* MgCd3Zn2S6 (space group P3m1): DFT-PBEsol softest optical mode frequency at q = 0 (negative if unstable) 28.80 1/cm, one-third of the trace of the high-frequency dielectric tensor 5.790, average lattice thermal conductivity at room temperature 7.067 W/m-K, κL perpendicular to c at room temperature 8.314 W/m-K, isotopically pure lattice thermal conductivity κ_pure at room temperature, averaged over x, y and z 7.319 W/m-K, zero-frequency electronic refractive index (directional average) 2.406
* orthorhombic TaVAu10 (space group Imm2, #44): DFT-r2SCAN (remark: not the ground state; doubtful) highest phonon frequency at q = 0 for the cell used in the calculation 183.3 1/cm, mixing enthalpy with respect to P-62m TaAu5 and P-62m VAu5 4.862 meV per atom
* Bi2Te3-type In2Te3, uniaxial [0001] strain of +2.4%: rVV10 (remark: without LO-TO splitting) highest optical phonon frequency at Γ 135 1/cm
* tetragonal Cu2NiSn (space group P4/mmm, #123): DFT-r2SCAN E_f 0.00 eV/atom; vs measured: Cu2NiSn (alloy, Fm-3m): formation enthalpy = -56.39 kJ/mol (298 K, tin solution drop calorimetry)
* tetragonal Ba3MgN2O (space group P4/mmm, #123): DFT-HSE06 E_f -0.95 eV/atom
* B2 VRu (space group Pm-3m, #221), +1% biaxial strain parallel to (110): rev-vdW-DF2 electronic density of states near the Fermi level (within about 0.2 eV) 1.710 states/eV per atom, mean Fermi velocity ⟨vF⟩ 2.892 10⁵ m/s, strain energy 3.053 meV per atom, mean in-plane stress σ∥ (positive = tensile) 3.724 GPa
* monoclinic Ag2PbSiS2Se2 (space group C2, #5): DFT-r2SCAN volume per atom 24.0 A^3/atom
* B2 IrAl, uniaxial [001] strain of -1.5%: revTPSS electronic density of states near the Fermi level (within about 0.2 eV) 0.305 states/eV per atom, mean Fermi velocity ⟨vF⟩ 3.372 10⁵ m/s, strain energy 3.223 meV per atom, σ (uniaxial, tension positive) -4.838 GPa
* monoclinic Cu3Au2Sn (space group C2/m, #12), -3% biaxial strain parallel to (010): DFT-r2SCAN volume per atom 15.5 A^3/atom
* trigonal RbInSbH (space group P3m1, #156): DFT-HSE06 calculated electronic band gap 1.26 eV
* CuI (space group P-3m1): vdW-DF3-opt1 calculated electronic band gap 1.53 eV; vs measured: CuI (F-43m): band gap = 3.1 eV (approximate value)
* rhombohedral V3Mo3Si2 (space group R32, #155): HSEsol calculated electronic band gap 0.00 eV
* monoclinic Cu2HgSnSe2STe (space group Cm, #8): vdW-DF3-opt1 volume per atom 24.9 A^3/atom
* rhombohedral Zr2W2C3 (space group R-3m, #166): r2SCAN+rVV10 calculated electronic band gap 0.00 eV
* tetragonal Nb2MoZn (space group P4/mmm, #123), uniaxial [110] strain of -0.75%: DFT-r2SCAN softest optical mode frequency at q = 0 (negative if unstable) 137.1 1/cm
* hexagonal KS (space group P6_3/mmc, #194): optPBE-vdW volume per atom 30.3 A^3/atom